Q: What does DFT-PBEsol give for a (111) film of CeSn3 (about 8 Å thick, with Y for the outermost Ce)?
A: The net magnetic moment μ is 0.08 μB per atom.

Task: estimate the DFT (LDA) result for a free-standing 2D crystal of CdI2-type manganese iodide (2-layer) (remark: not the ground state).
Answer: net magnetic moment μ 1.67 μB per atom

Q: What does DFT-PBE give for NiAs-type chromium antimonide?
A: The net magnetic moment μ is 1.38 μB per atom.

Q: What does PW91+U give for chromium sulfur bromide [Pmmn]?
A: The net magnetic moment μ is 1.00 μB per atom.
Measurements on it find a saturation moment per atom of 0.9167 μB (orthorhombic layered van der Waals, single crystal, in a saturating field, magnetization).

Task: estimate the DFT (LDA) result for a (110)-oriented Fe2CoPd surface [P4/mmm] (5.8 Å thick).
Answer: net magnetic moment μ 1.98 μB per atom

Task: estimate the WC result for Co3Ga [P63/mmc].
Answer: net magnetic moment μ 0.96 μB per atom

Task: estimate the DFT-PBEsol result for Mn3ZnF8 [P2/m].
Answer: net magnetic moment μ 1.25 μB per atom

Task: estimate the DFT (LDA) result for the (001) surface of Ti3CuAl2 [P2/m] (20.4 Å film).
Answer: net magnetic moment μ 0.00 μB per atom

Q: What does DFT-PBEsol give for a (110)-oriented IrNi2Au surface [Pmmm] (4.3 Å thick)?
A: The net magnetic moment μ is 0.58 μB per atom.

Task: estimate the DFT-PBEsol result for CoIr [P4/mmm].
Answer: net magnetic moment μ 0.45 μB per atom

Task: estimate the DFT-PBE result for praseodymium aluminate [R-3c].
Answer: net magnetic moment μ 0.40 μB per atom

Task: estimate the WC result for a (0001)-oriented hexagonal close-packed nickel surface (16.1 Å thick).
Answer: net magnetic moment μ 0.63 μB per atom

Q: What does PBE+D3(BJ) give for a free-standing 2D crystal of Ge2RhVTe6 [R3] (2-layer)?
A: The net magnetic moment μ is 0.20 μB per atom.

Q: What does DFT-PBEsol give for the (100) surface of Cu2Sb-type MnAlGe [P4/nmm] (5.8 Å film)?
A: The net magnetic moment μ is 0.77 μB per atom.

Task: estimate the WC result for Fe7Co [Im-3m].
Answer: net magnetic moment μ 2.27 μB per atom

Task: estimate the DFT-PBEsol result for a (10-11)-oriented gadolinium oxyselenide surface [P-3m1] (6.0 Å thick).
Answer: net magnetic moment μ 2.80 μB per atom

Task: estimate the DFT (r2SCAN) result for HfTiV2O8 [P2].
Answer: net magnetic moment μ 0.17 μB per atom

Q: What does DFT-PBE give for CaMnBi2 [P4/nmm] (remark: not the ground state)?
A: The net magnetic moment μ is 0.89 μB per atom.

Task: estimate the DFT (r2SCAN) result for MnVO4 [Cmcm].
Answer: net magnetic moment μ 0.67 μB per atom

Task: estimate the rev-vdW-DF2 result for Cr2MoS6 [C2/m].
Answer: net magnetic moment μ 0.26 μB per atom

Task: estimate the RPBE result for a (100)-oriented PtNi4 surface [C2/m] (10.8 Å thick).
Answer: net magnetic moment μ 0.63 μB per atom

Task: estimate the DFT (LDA) result for a free-standing 2D crystal of MnGeCl6 [R3] (1 layer thick).
Answer: net magnetic moment μ 0.62 μB per atom

Q: What does DFT-PBE give for a (100)-oriented Co6Pd surface [C2/m] (12.6 Å thick)?
A: The net magnetic moment μ is 1.57 μB per atom.

Task: estimate the HSE06+D3(BJ) result for a (0001)-oriented hexagonal gadolinia surface (17.5 Å thick).
Answer: net magnetic moment μ 2.80 μB per atom

Q: What does optB88-vdW give for a (100)-oriented TiCrO4 surface [Cmmm] (9.6 Å thick)?
A: The net magnetic moment μ is 0.33 μB per atom.

Task: estimate the DFT-PBE result for a (110)-oriented CsCl-type HfCo surface (13.2 Å thick) (remark: not the ground state).
Answer: net magnetic moment μ 0.24 μB per atom

Task: estimate the LDA (VWN) result for a (110)-oriented CoNi surface [P4/mmm] (3.5 Å thick).
Answer: net magnetic moment μ 1.23 μB per atom

Task: estimate the DFT-PBE result for the (110) surface of Pd2Ni3 [I4/mmm] (7.6 Å film).
Answer: net magnetic moment μ 0.59 μB per atom

Task: estimate the DFT-PBE result for a (001) film of Co (about 12 Å thick).
Answer: net magnetic moment μ 1.72 μB per atom

Q: What does DFT (r2SCAN) give for a (110)-oriented B2 MnPd surface [Pm-3m] (8.7 Å thick) (remark: not the ground state)?
A: The net magnetic moment μ is 2.29 μB per atom.

Q: What does DFT (LDA) give for Fe3NiB2 [Fmm2]?
A: The net magnetic moment μ is 0.91 μB per atom.

Q: What does LAK give for B1 holmium mononitride (remark: not the ground state)?
A: The net magnetic moment μ is 2.00 μB per atom.
Experimentally, it has a saturation moment per atom of 4.6 μB (0 K).